DFT results

trigonal Mg3Cd3SeTe5 in P3m1, In replacing Cd (In_Cd) (site 2 of 3), 16.7% In-doped; PBE; length of lattice vector a 4.603 Å; c-axis length 22.65 Å; mean distance between the dopant and its 4 nearest neighbours 2.979 Å; atomic volume change ΔΩ/Ω0 1.562 %
spinel cadmium indate in Fd-3m, Au replacing Cd (Au_Cd), 1 out of 4; PBE; length of lattice vector a 9.342 Å; mean distance between the dopant and its 4 nearest neighbours 2.255 Å; atomic volume change ΔΩ/Ω0 0.346 %
TlGaTe2 in I4/mcm; r2SCAN; length of lattice vector a 8.591 Å; c-axis length 6.886 Å; vs experimental value: a = 8.429, c = 6.865 Å (diffraction)
B1 zinc oxide, Ga replacing Zn (Ga_Zn), 1 out of 16; PBE; length of lattice vector a 4.356 Å; mean distance between the dopant and its 6 nearest neighbours 2.066 Å; atomic volume change ΔΩ/Ω0 1.222 %
w-aluminum nitride, Mg replacing Al (Mg_Al), 1 out of 18; PBE; length of lattice vector a 3.149 Å; c-axis length 5.017 Å; mean distance between the dopant and its 4 nearest neighbours 2.052 Å; atomic volume change ΔΩ/Ω0 1.303 %
orthorhombic TiO2 (titanium dioxide) in Imma, vanadium replacing Ti, doped at 1 in 10, biaxially strained by +3% in the (100) plane; PBEsol; length of lattice vector a 3.657 Å; b lattice parameter 3.886 Å; c-axis length 9.839 Å; mean distance between the dopant and its 6 nearest neighbours 1.941 Å; atomic volume change ΔΩ/Ω0 -0.477 %
trigonal Ge2Si in P3m1, Ga replacing Si (Ga_Si) (site 3 of 4), 25% Ga-doped; PBEsol; length of lattice vector a 3.965 Å; c-axis length 19.60 Å; mean distance between the dopant and its 4 nearest neighbours 2.463 Å; atomic volume change ΔΩ/Ω0 1.414 %
trigonal Ga5AlN6 in P31m, C replacing N (C_N) (site 1 of 3), 5.56% C-doped; PBE; length of lattice vector a 5.550 Å; c-axis length 5.243 Å; mean distance between the dopant and its 4 nearest neighbours 1.971 Å; atomic volume change ΔΩ/Ω0 0.746 %
tetragonal Mg2SO in P4/mmm, +0.5% biaxial strain in the (001) plane; PBEsol; length of lattice vector a 3.418 Å; c-axis length 4.744 Å
trigonal BeZnO2 in P3m1, Cu replacing Be (Cu_Be), 1 out of 9; PBE; length of lattice vector a 3.017 Å; c-axis length 5.003 Å; mean distance between the dopant and its 4 nearest neighbours 2.023 Å; atomic volume change ΔΩ/Ω0 2.865 %
NiCo2SiGe in P-6m2, under +1.5% of biaxial strain in the (0001) plane (on the ordered crystal's own axes); PBE; length of lattice vector a 3.846 Å; c-axis length 4.938 Å
rhombohedral ordered Cd0.2Zn0.8S in R3m; PBEsol; length of lattice vector a 3.842 Å; c-axis length 47.48 Å; density ρ 4.386 g/cm3; average nearest-neighbor distance ⟨dNN⟩ 2.333 Å; minimum distance between any two atoms 2.308 Å